First-principles data

Calculations on PtRh3B4 in C222 with PET-OMat-S (machine-learned potential) yield a formation energy per atom of -0.01 eV atom⁻¹.

With PBEsol+D3(BJ), we obtain for ordered GaP0.6Sb0.4 in R3m (remark: doubtful: it includes the strain energy of another functional's geometry) a formation energy per atom of -0.16 eV atom⁻¹.

With DFT (PBEsol), we obtain for half-Heusler PtMgSb in F-43m (ε_biax = -1% in the (110) plane) an atomic volume of 20.4 Å³ per atom.

With hybrid DFT (HSE06), we obtain for FeGe3Se2Te2 in Cm (remark: not the ground state; doubtful: it relaxed to a cell whose proportions differ from the given one's by over 8%) a formation energy per atom of -0.16 eV atom⁻¹.

With vdW-DF3-opt1, we obtain for Na2CdGeSe2S2 in C2 a formation energy per atom of -0.79 eV atom⁻¹.

Calculations on ordered Mg0.5Hg0.5Te in Pmn2_1 (under 3 GPa) with hybrid DFT (HSE06) (remark: without LO-TO splitting) yield a highest phonon wavenumber at q = 0 (without LO–TO splitting) of 287 cm^-1.

With OFR2, we obtain for WMn2Ga in Fm-3m an atomic volume of 12.4 Å³ per atom.

With DFT (PBEsol), we obtain for AuCu in R-3m an atomic volume of 14.5 Å³ per atom. Experiment gives AuCu (P4/mmm) a volume of 14.39 Å³/atom (diffraction).

Calculations on CuMgKS2 in P2/c (applied [001]–[010] shear of +4.5%) with DFT (r2SCAN) yield a lowest Γ-point phonon frequency excluding acoustic modes (imaginary reported as negative) of 15.47 cm^-1, a mean electronic dielectric constant ε∞ of 4.012 and a mean long-wavelength refractive index of 2.003.

Calculations on ordered Sc0.4In0.2Al0.4N in R3m with SevenNet-0+D3(BJ) (machine-learned potential) yield a shear modulus (VRH average) of 104.7 GPa, a Young's modulus E in the Hill approximation of 271.8 GPa, a c11 of 353.4 GPa, a c12 of 178.8 GPa, a c13 of 127.1 GPa and a c33 of 440.0 GPa.

With DFT (r2SCAN), we obtain for dhcp palladium (uniaxially strained by +0.8% along [11-20]) (remark: without LO-TO splitting) a highest phonon wavenumber at q = 0 (without LO–TO splitting) of 220 cm^-1.

Calculations on Ga2SSe2 in I41md with MACE-MPA-0 (machine-learned potential) yield a c44 of 14.56 GPa, a polycrystalline Poisson's ratio ν (Hill average) of 0.312, an aggregate compressional wave velocity VP of 3.286 km/s, a polycrystalline transverse sound velocity of 1.716 km/s and a Debye temperature from elastic wave velocities of 186.4 K.

With BEEF-vdW, we obtain for ZrIn2Ga in P4/mmm a computed band gap of 0.00 eV.

With hybrid DFT (HSE06), we obtain for PbHfGe2O8 in C2/m a computed band gap of 2.68 eV.

Calculations on Zn3AuPt2 in P4/mmm with DFT (r2SCAN) (remark: without LO-TO splitting) yield a highest phonon wavenumber at q = 0 (without LO–TO splitting) of 208 cm^-1.

With SevenNet-l3i5 (machine-learned potential), we obtain for ordered Cd0.2Mg0.4Zn0.4Se in R3m a c44 of 14.48 GPa, a polycrystalline Poisson's ratio ν (Hill average) of 0.339, an aggregate compressional wave velocity VP of 4.018 km/s, a polycrystalline transverse sound velocity of 1.984 km/s and a Debye temperature from elastic wave velocities of 223.2 K.

Calculations on ZnReO3 in R-3 (on the lattice of ZnMnO3) with hybrid DFT (HSE06) yield a computed band gap of 0.47 eV.

With DFT (PBEsol), we obtain for VTiTaSi6 in Fmm2 (remark: without LO-TO splitting) a highest phonon wavenumber at q = 0 (without LO–TO splitting) of 368 cm^-1.

With DFT-LDA, we obtain for Cs2Pb2O3 in I213 a computed band gap of 1.55 eV.

With hybrid DFT (HSE06), we obtain for ordered Ga0.4Al0.6P0.4Sb0.6 in R3m (under 1.5 GPa) a computed band gap of 1.06 eV.

Calculations on ordered KBaAs0.5P0.5 in P-4m2 with PET-OMat-S (machine-learned potential) (remark: without LO-TO splitting) yield a highest phonon wavenumber at q = 0 (without LO–TO splitting) of 179 cm^-1.

With DFT (r2SCAN), we obtain for D022-GaMn3 (uniaxially strained by -2% along [001]) a unit-cell parameter a of 3.840 Å, a lattice parameter c of 7.166 Å, a mass density of 7.372 g/cc, a mean distance to the closest neighbouring atom of 2.626 Å, a d_min(Ga–first shell) of 2.626 Å and a first-shell Ga bond distance (max.) of 2.715 Å. Measurements on unstrained GaMn3 (Al3Ti type, I4/mmm) find a = 3.909, c = 7.098 Å (powder, 300 K, XRD Rietveld refinement). Measurements on unstrained GaMn3 (tetragonal, I4/mmm) find a density of 7184 kg/m³ (300 K, from X-ray cell).

Calculations on Mg3ZnTe4 in Pmm2 with hybrid DFT (HSE06) yield an atomic volume of 32.5 Å³ per atom.

Calculations on CdI2-type tin diselenide ((0001) in-plane biaxial strain of +3%, no out-of-plane cell relaxation) with HSE06+D3(BJ) yield a computed band gap of 1.25 eV. In the lab, unstrained SnSe2 (P-3m1) shows an optical gap of 1.21 eV (300 K, piezoreflectance).